SrZnO2 in R-3m, No. 166, +2% biaxial strain in the (10-10) plane, other dimensions held / hybrid DFT (HSE06) / calculated smallest direct gap: 4.263 eV / hole mass (harmonic mean over directions): 1.424 m_e / energy relative to the unstrained cell: 7.891 meV/atom / mean in-plane stress, positive in tension: 3.395 GPa; vs observed: SrZnO2 (Pnma): band gap = 3.95 eV (nanostructure, optical absorption edge)
beta-BBO (BaB2O4), +1% uniaxial strain along [0001] / M11 / calculated smallest direct gap: 11.72 eV
C7H10O5 in P1 / evGW@r2SCAN / calculated smallest direct gap: 9.203 eV
ScInTa2O8 in P2, No. 3 / mBEEF / calculated smallest direct gap: 4.258 eV
alpha-Bi2O3 in P2_1/c, No. 14, -2% uniaxial strain along [100] / evGW0@r2SCAN / calculated smallest direct gap: 3.610 eV; vs observed: unstrained Bi2O3 (β, tetragonal, P-421c): band gap = 2.58 eV
BaSr3O8 in Pmm2, No. 25, +1.12% shear strain between [001] and [100] / DD-r2SCANH / calculated smallest direct gap: 6.481 eV / median energy of the optical transitions: 13.62 eV
Mg2Zn3Te2O3 in P1, No. 1 / DD-r2SCANH / calculated smallest direct gap: 2.145 eV
HAlSO5 in C2/c / hybrid DFT (HSE06) / calculated smallest direct gap: 8.359 eV / hole mass (harmonic mean over directions): 2.272 m_e
SbAlO3 in R3m, No. 160 / DFT-LDA / calculated smallest direct gap: 3.154 eV
Na2SrSe2 in P-3m1, No. 164, -1% biaxial strain in the (11-20) plane / PBEsol+D3(BJ) / calculated smallest direct gap: 2.520 eV
In2S3 in R-3c, No. 167, +1% uniaxial strain along [11-20] / SCAN0 / calculated smallest direct gap: 2.623 eV; vs observed: unstrained In2S3 (β, tetragonal, spinel type, I41/amd): smallest direct gap = 2.03 eV
Rb2PdF3Cl in Amm2, on the lattice of K2PdF3Cl / DD-r2SCANH / calculated smallest direct gap: 5.556 eV
C10F8 in P21/c, at 0.5 GPa / HSE06+D3 / calculated smallest direct gap: 4.049 eV
LiLa2AuO2Se2 in P-4m2, No. 115 / evGW0@r2SCAN / calculated smallest direct gap: 2.547 eV
Mg2PbHg4Se7 in R3m, No. 160, at 4 GPa / hybrid DFT (HSE06) / calculated smallest direct gap: 0.814 eV
C14H22Cl2Cu2N4O2 in P-1, No. 2, at 6 GPa / DD-RSH-CAM / calculated smallest direct gap: 2.327 eV
wurtzite MgTe in P63mc, -3% uniaxial strain along [11-20] / MS0 / calculated smallest direct gap: 3.190 eV; vs observed: unstrained MgTe (β, wurtzite, P63mc): band gap = 3.49 eV (direct)
famatinite-type In3GaAs4, +3% uniaxial strain along [001] / CAM-B3LYP / calculated smallest direct gap: 2.401 eV; vs observed: unstrained In0.75Ga0.25As (alloy, F-43m): band gap = 0.57 eV (12 K, band-to-band photoluminescence peak)
Pb2MgZnS4 in Pmm2, No. 25 / DFT (r2SCAN) / calculated smallest direct gap: 1.574 eV
Sn2MgO3 in Pmn2_1, No. 31, +1% biaxial strain in the (001) plane / hybrid DFT (HSE06) / calculated smallest direct gap: 2.185 eV / hole mass (harmonic mean over directions): 0.560 m_e / median energy of the optical transitions: 4.925 eV
CsK2Cu3C6 in C2/m, No. 12 / evGW0@r2SCAN / calculated smallest direct gap: 3.676 eV
SrCaO2 in P-3m1, No. 164 / r2SCAN+rVV10 / calculated smallest direct gap: 3.761 eV
Mg6Te5Se in C2/m, No. 12 / TASK / calculated smallest direct gap: 2.374 eV
SnGe9Si2 in P-4m2 / hybrid DFT (HSE06) / calculated smallest direct gap: 0.712 eV